Nb₂Se₉ (P-1, No. 2); perturbation theory (r2SCAN); clamped-ion permittivity ε_∞ used for AMSET transport calculations: 8.5
PrSi (Pnma, No. 62); DFT-r2SCAN; hyperbolic window width ΔE: 0.00 eV; chroma in the L*a*b* color space: 1; CIE 1976 lightness (L*): 73; CIELAB a*: -1; b*: 0.0; minimum ħω_p over polarizations: 2.47 eV
ZnInON (Pca2₁, No. 29); DFT-HSE06; hole Fermi surface complexity factor (HSE06): 1.9; HSE06 hole effective mass along the lightest direction: 1.24 m_0; m_h* in the heaviest direction (HSE06): 14.62 m_0; smallest HSE06 direct gap between the top two valence bands near the band edge: 0.02 eV; assured HSE06 complexity factor for holes: 1.8; assured hole density-of-states effective mass (HSE06): 2.66 m_0
Dy₂Fe₁₅Co₂C (C2/m, No. 12); DFT-r2SCAN; theoretical density: 8.14 g cm⁻³; energy relative to competing phases: 99 meV/atom; density of states at the Fermi energy: 0.56 per eV per atom
A15 Mo₃Ge; phonons alone in r2SCAN, at 300 K; 300 K mean free path of conduction electrons: 6.3 nm; phonon contribution to the electrical resistivity at 300 K: 15.32 uOhm cm [experimental value: resistivity 33.5 μΩ cm]
In₄Te₃ (Pnnm, No. 58); strained cells' levels (r2SCAN, without spin-orbit coupling); electron deformation potential: 2.9 eV
BaGe2O5 (C2/c); DFT-r2SCAN; electron density-of-states effective mass: 0.46 m_0; valence-band DOS effective mass: 6.03 m_0; minimum energy separation to the next conduction band for states near the CBM: 0.57 eV; smallest principal value of the conduction-band effective mass tensor: 0.46 m_0; electron effective mass in the heaviest direction: 0.49 m_0; energy separation between the CBM and the opposite-spin conduction band edge: 0.00 eV
alpha-ThSi2-type LaGe₂ (I4₁/amd, No. 141); DFT-r2SCAN; formation enthalpy: -0.75 eV per atom
Nb4CuSi (P4/mcc); DFT-r2SCAN; formation enthalpy: -0.28 eV per atom
SrGa2S4 (Cccm); DFT-r2SCAN; G: 24 GPa; modulus of elasticity: 60 GPa
BiCoTeO₆ (P-31c, No. 163); DFT-r2SCAN (remark: without LO-TO splitting); highest phonon wavenumber at q = 0 (without LO–TO splitting): 711 cm-1
BiInS3 (P21/m), (20-1) surface; r2SCAN+rVV10; surface energy σ: 0.45 J/m^2
hexagonal ErInO₃; r2SCANh (remark: without LO-TO splitting); highest phonon wavenumber at q = 0 (without LO–TO splitting): 659 cm-1
Bi₃SbTe₆ (R-3m, No. 166); AMSET without the carriers' screening of phonons (r2SCAN's bands fitted to HSE06's, with spin-orbit coupling); n-type Seebeck coefficient S (10¹⁹ cm⁻³, 600 K, AMSET): -105 μV K⁻¹; Fröhlich scattering rate for electrons in the pristine material at 600 K: 57.7 per ps; ratio of POP to total scattering rate for electrons in the pristine crystal at T = 600 K: 90 %; σ (AMSET, n_e = 10¹⁹ cm⁻³, T = 600 K): 387 S/cm
(0001) HfTa₃C₂ surface (P-3m1, No. 164); DFT-r2SCAN; surface energy σ: 3.01 J/m^2
BaZnF₄ (Cmc2₁, No. 36); r2SCAN+rVV10; formation enthalpy: -3.45 eV per atom
BaPtO₃ (P6₃mc, No. 186); DFT-r2SCAN; formation enthalpy: -1.72 eV per atom
ordered In₀.₅Ga₁.₅O₃ (Cm, No. 8); DD-r2SCANH with spin-orbit coupling; calculated bandgap energy: 4.53 eV [experimental value: In0.5Ga1.5O3 (alloy, monoclinic beta-Ga2O3 type (dominant), C2/m): band gap 4.55 eV (film)]
ordered In₀.₇₅Ga₀.₂₅P (P-43m, No. 215); G0W0 from r2SCAN; hole complexity factor (G0W0): 2.2; m_h* (G0W0, lightest direction): 0.57 m_0; hole mass m_h at the G_0W_0 level (max. over directions): 0.57 m_0; assured hole complexity factor (G0W0): 2.2; assured hole DOS mass m_dh from single-shot GW: 0.96 m_0
ordered BeTe₀.₇₅Se₀.₂₅ (P-4m2, No. 115); derived from AMSET without the carriers' screening of phonons (r2SCAN's bands fitted to HSE06's, with spin-orbit coupling), and from the phonons' Boltzmann equation (r2SCAN+rVV10); dimensionless figure of merit at 600 K, optimized over hole concentration, with the phonon thermal conductivity scaled from 300 K: 0.037
(10-10) BaMgO₂ surface (P3₁21, No. 152); DFT-r2SCAN; VBM depth below vacuum: 3.29 eV
wurtzite-stannite Cu2CdGeS4 (Pmn21); r2SCANh; ε_inf: 6.81; lowest Γ-point optical vibrational wavenumber: 50 cm-1; maximum zone-center phonon frequency with LO-TO splitting: 411 cm-1; average Born effective charge of Ge: 2.84 e; highest principal index of refraction: 2.65
ordered Hg₀.₇₅Cd₀.₂₅Te (P-43m, No. 215); r2SCAN+rVV10, harmonic; ω_min at cell-doubling q-points (r2SCAN, negative if imaginary): 16 cm-1; r2SCAN frequency of the highest-lying Γ phonon before the LO-TO correction: 146 cm-1; min ω_opt(Γ) (r2SCAN, < 0 if imaginary): 10 cm-1; r²SCAN mean phonon frequency: 88 cm-1; zero-point vibrational energy (ZPVE) from the r2SCAN meta-GGA: 16.3 meV/atom; upper-to-lower edge frequency ratio of the lowest phonon band gap (r2SCAN, 1 if no gap): 1.2
Sr₃In₂P₄ (Pnnm, No. 58); TASK; calculated bandgap energy: 1.59 eV
Cu₂ZnSnTe₃Se (Cm, No. 8); DFT-HSE06; cell volume per atom: 27.5 A^3/atom
Sc₂ZrTe₄ (C2/m, No. 12); DFT-r2SCAN; formation enthalpy: -1.30 eV per atom
Sb₂AsS₂ (C2/m, No. 12); the Bethe-Salpeter equation for an X-ray absorption spectrum (on r2SCAN's bands) (remark: at one of S's 2 sites); Bethe–Salpeter S 1s photoabsorption cross section at the lowest-energy peak: 0.34 Mb
NaGa₂Sn₂ (I4/mmm, No. 139); r2SCAN+rVV10; cell volume per atom: 25.9 A^3/atom
Ti₆Ge₅ (Ibam, No. 72); DFT-r2SCAN; theoretical density: 6.19 g cm⁻³; energy relative to competing phases: 15 meV/atom; atomisation energy per atom: 5.03 eV per atom; density of states at the Fermi energy: 0.85 per eV per atom
(0001) CdI2-type FeCl₂ surface; r2SCAN+rVV10; surface energy σ: 0.12 J/m^2
beta-GaSe; r2SCAN+rVV10; LTC in the direction of easiest heat flow at 300 K from the phonon Boltzmann equation at the r2SCAN level: 26.69 W/(m·K)
CdI2-type SiS₂ (P-3m1, No. 164); r2SCAN+rVV10; theoretical density: 2.79 g cm⁻³; energy relative to competing phases: 98 meV/atom; atomisation energy per atom: 4.31 eV per atom [experimental value: SiS2 (Ibam): density 2020 kg/m³ (298 K), cohesive energy 4.21 eV per atom (heats of formation)]